When HfSnTe4 (P-3m1) (at 4 GPa) is calculated with HSE06+D3(BJ), the computed band gap is 0.00 eV. When LuSiO (R-3m) is calculated with DFT (PBEsol), the hole mass (harmonic mean over directions) is 0.544 m_e, the shear modulus (Hill average) is 71.96 GPa, the Young's modulus (Hill average) is 179.4 GPa, the elastic constant C11 is 220.7 GPa and the elastic constant C12 is 89.20 GPa. We ran DFT (r2SCAN) on Zr2NiSbP (P6_3/mmc) ((0001) in-plane biaxial strain of +2.4%) and found that its density of states within about 0.2 eV of the Fermi level is 0.459 states/eV per atom, its energy relative to the unstrained cell is 9.455 meV/atom and its mean in-plane stress, positive in tension is 3.714 GPa. When PtCu5 (C2/m) is calculated with SevenNet-0 (machine-learned potential), the formation energy is -0.07 eV/atom. When Ga3Al2PSb4 (R3m) is calculated with r2SCAN-L, the density of states within about 0.2 eV of the Fermi level is 0.037 states/eV per atom. When La2SiO5 (C2/c) ((001) in-plane biaxial strain of +1.5%) is calculated with DFT (PBEsol), the hole mass (harmonic mean over directions) is 2.136 m_e, the energy relative to the unstrained cell is 3.358 meV/atom and the mean in-plane stress, positive in tension is 2.246 GPa. We ran DFT (PBEsol) on HfTiZr2Ni2Si6 (Cm) and found that its volume is 15.3 Å³/atom. When C5H6N2O5 (P-1) at ambient pressure is measured, the volume is 9.51 Å³/atom (298 K, diffraction). We ran HSE06+D3 on C5H6N2O5 (P-1) (pressure: 4 GPa) and found that its volume is 7.7 Å³/atom. We ran DFT (LDA) on Cu2HgSiS4 (I-42m) and found that its computed smallest direct gap is 0.431 eV. We ran r2SCAN+D3(BJ) on P2Te3 (C2/m) and found that its density of states within about 0.2 eV of the Fermi level is 0.089 states/eV per atom, its shear modulus (Hill average) is 22.92 GPa, its Young's modulus (Hill average) is 56.59 GPa and its Poisson's ratio (Hill average) is 0.235. We ran DFT (r2SCAN) on Hf4NiPd7Zn4 (P-43m) (on the lattice of Hf4NiPd7Sn4) and found that its density of states within about 0.4 eV of the Fermi level is 0.571 states/eV per atom. When NbNi (Pmma) (uniaxially strained by +2.4% along [001]) is calculated with DFT (r2SCAN), the density of states within about 0.2 eV of the Fermi level is 1.015 states/eV per atom, the mean Fermi velocity is 3.135 10⁵ m/s and the uniaxial stress, positive in tension is 4.227 GPa. When Ca2CdZnSe4 (I-42m) is calculated with hybrid DFT (HSE06) (remark: doubtful: it includes the strain energy of another functional's geometry), the formation energy is -1.32 eV/atom. When Ru2RhNi2Ga5 (R-3m) (same cell size and shape as Ru2RhNi2Al5) is calculated with DFT (PBEsol), the density of states within about 0.2 eV of the Fermi level is 0.412 states/eV per atom. We ran DFT (r2SCAN) on Zn6GaAl (Cmmm) (P4/mmm-ordered) and found that its density of states within about 0.4 eV of the Fermi level is 0.272 states/eV per atom. We ran DFT (PBEsol) on Ac2OH4 (R-3m) (remark: without LO-TO splitting) and found that its highest zone-center phonon is 1283 cm-1.